DFT results

## orthorhombic Ba$_2$GeSe in No. 63
HSE results
theoretical E$_g$: 0.0 eV

## Ba2ZnSe3 in Pnma
HSE results
theoretical E$_g$: 2.7 eV

## tetragonal BaHg$_2$Na$_2$O$_4$ in No. 125
HSE results
theoretical E$_g$: 3.2 eV

## orthorhombic La$_2$S$_5$Zr in No. 62
r²SCAN results
theoretical E$_g$: 1.4 eV

## tetragonal CdMg$_3$Te$_{16}$Zn$_{12}$ in No. 119
HSEsol results
theoretical E$_g$: 2.3 eV

## pyrochlore Cd$_2$O$_7$Ru$_2$
HSE results
theoretical E$_g$: 1.5 eV

## trigonal H$_2$Mg$_4$O$_5$ in No. 164
HSE results
theoretical E$_g$: 6.2 eV

## hexagonal NSc$_2$Sn in No. 194
r²SCAN results
theoretical E$_g$: 0.0 eV

## AgCuS in Cmcm
r²SCAN results
theoretical E$_g$: 0.4 eV
observed: AgCuS (room-temperature orthorhombic (beta), Cmc21): band gap = 0.9 eV (optical diffuse reflectance)

## orthorhombic CeLiO$_3$Rb in No. 63
HSE results
theoretical E$_g$: 4.2 eV

## tetragonal Pd$_5$SbY in No. 123
r²SCAN results
theoretical E$_g$: 0.0 eV

## cubic BaBiKO$_6$W in No. 216
r²SCAN results
theoretical E$_g$: 2.3 eV

## orthorhombic ClCrCsO$_3$ in No. 62
HSE results
theoretical E$_g$: 4.3 eV

## rhombohedral As$_2$Mg$_3$O$_8$ in No. 166
HSE results
theoretical E$_g$: 4.9 eV

## NiAs-type SbTi
GGA-PBEsol results
theoretical E$_g$: 0.0 eV

## C6N4 in P21/c
HSE results
theoretical E$_g$: 3.0 eV

## triclinic Nd$_2$(C$_4$H$_4$O$_4$)$_2$(C$_2$O$_4$)·2H$_2$O in No. 2
HSE results
remark: 4f levels left out
theoretical E$_g$: 5.5 eV

## orthorhombic B$_2$La$_3$N$_4$ in No. 71, without spin polarization
r²SCAN results
theoretical E$_g$: 0.0 eV

## LaCoN3 in C2/m
HSE results
theoretical E$_g$: 1.4 eV

## rhombohedral S$_3$Sb$_4$ in No. 166
rev-vdW-DF2 results
theoretical E$_g$: 0.0 eV

## triclinic La$_{17}$O$_{36}$Sc$_6$Sr in No. 1
HSE results
theoretical E$_g$: 1.3 eV

## Hf$_2$La$_2$O$_7$ pyrochlore
HSE results
theoretical E$_g$: 6.0 eV
observed: Hf2La2O7 (Fd-3m): band gap = 5.6 eV (film, photoconductivity)

## AlC$_3$Nb$_4$ MAX phase
r2SCAN+rVV10 results
theoretical E$_g$: 0.0 eV
observed: band gap = 0 eV (Ti4AlN3 type, metallic, no gap)

## orthorhombic LuSc$_2$ in No. 63
r2SCAN+rVV10 results
theoretical E$_g$: 0.0 eV

## rhombohedral ordered MgTe$_{0.25}$Se$_{0.75}$ in No. 160
HSE results
theoretical E$_g$: 2.4 eV

## monoclinic O$_5$Pb$_3$Ti in No. 4
DD-r2SCANH with spin-orbit coupling results
theoretical E$_g$: 4.0 eV

## orthorhombic Br$_4$InNa in No. 19
G0W0 with spin-orbit coupling results
theoretical E$_g$: 5.1 eV

## tetragonal HfO$_{24}$Sr$_8$Ti$_7$ in No. 107
HSE results
theoretical E$_g$: 3.4 eV

## triclinic CrCu$_3$P$_{12}$Si$_8$ in No. 1
HSE results
theoretical E$_g$: 0.6 eV

## orthorhombic Bi$_2$S$_2$Te in No. 62
HSE results
theoretical E$_g$: 1.5 eV

## tetragonal BeMgN$_4$Si$_2$ in No. 82
DD-r2SCANH results
theoretical E$_g$: 5.6 eV

## cubic BaF$_6$Si in No. 216
HSE results
theoretical E$_g$: 10.1 eV